Task: estimate the r²SCAN result for W₃Ti₂Si₂C₇ (space group R3m) ([0001] axis strained uniaxially by +1%).
Answer: volume per atom 12.3 Å³/atom

Q: What does r²SCAN give for Hf₄IrRh₃As₄ (space group P4̄3m)?
A: The volume per atom is 18.5 Å³/atom.

Q: What does PBEsol give for Nb₃TiSi₂Sn₂ (space group P3m1)?
A: The volume per atom is 18.6 Å³/atom.

Task: estimate the SCAN+rVV10 result for Li₃TaO₄ (space group Pmma).
Answer: volume per atom 9.9 Å³/atom
In the lab, Li3TaO4 (C2/c) shows a volume of 9.43 Å³/atom (293 K, diffraction).

Task: estimate the SevenNet-0 (machine-learned potential) result for WGe₂ (space group P6₂22).
Answer: volume per atom 15.4 Å³/atom

Q: What does PBEsol give for SrAl₂ZrO₆ (space group P4/mmm)?
A: The volume per atom is 10.0 Å³/atom.

Task: estimate the SCAN+rVV10 result for MnP-type PdSi.
Answer: volume per atom 14.5 Å³/atom
As measured, PdSi (Pnma) has a volume of 14.65 Å³/atom (diffraction).

Task: estimate the PET-OMat-S+D3(BJ) (machine-learned potential) result for TaAs₂ (space group C2/m) ((001) biaxial strain, ε = -1%).
Answer: volume per atom 17.4 Å³/atom

Q: What does PBEsol give for AgBC₄N₄ (space group P4̄3m)?
A: The volume per atom is 18.4 Å³/atom.

Q: What does PBEsol give for ZrWGe₂Si₂ (space group C2/m) (at p = 2.5 GPa)?
A: The volume per atom is 15.3 Å³/atom.

Task: estimate the AM05 result for AgRu (space group P4/mmm).
Answer: volume per atom 15.0 Å³/atom

Q: What does r²SCAN give for Co2Ag2Ir3 (space group Cm) (+1.6% biaxial strain in the (001) plane) (remark: doubtful)?
A: The volume per atom is 14.7 Å³/atom.